First-principles data

hexagonal diamond Sn [P63/mmc], (0001) surface, 11.3 Å film, hydrogen-capped
functional: rSCAN
computed VBM–CBM gap: 0.18 eV
measured: bulk Sn (Fd-3m): band gap = 0 eV (at an unstated temperature)

CuPt-type InAlP2, (11-20) slab, slab thickness = 6.0 Å
functional: GGA-PBEsol
computed VBM–CBM gap: 0.56 eV
measured: In0.5Al0.5P (zincblende random alloy, F-43m): smallest direct gap = 2.6 eV (film, low-temperature optical absorption)